DFT results

As measured, unstrained Cu2MnSnS4 (I-42m) has an ordered moment of 4.28 μB (single crystal, for Mn, 2 K, single-crystal neutron diffraction). WC predicts that stannite-type Cu2MnSnS4 (ε_biax = +1.5% in the (100) plane) has a DOS near EF (about ±0.2 eV) of 0.102 states/eV per atom, a spin polarisation in the vicinity of the Fermi level of 17.22 % and a maximum spin magnetic moment on a single atom of 4.261 μB.
In the lab, unstrained ZnS (F-43m) shows a volume of 19.78 Å³/atom (diffraction). Stillinger-Weber (force field) gives zinc-blende ZnS (ε_biax = -1.2% in the (001) plane) an average volume per atom of 19.6 Å^3/atom.
PBEsol predicts that orthorhombic AgCu3O2 (space group Cmce) has a cell length a of 5.730 Å, a volumetric mass density of 6.610 g/cm³, a ⟨dNN⟩ of 1.874 Å, a minimum first-shell distance around Cu of 1.818 Å and a longest center-to-vertex distance in the Cu coordination polyhedron of 1.818 Å.
LDA predicts that monoclinic Ta2NbN3 (space group Cm) (ε_biax = -2.4% in the (001) plane) has an average volume per atom of 10.1 Å^3/atom.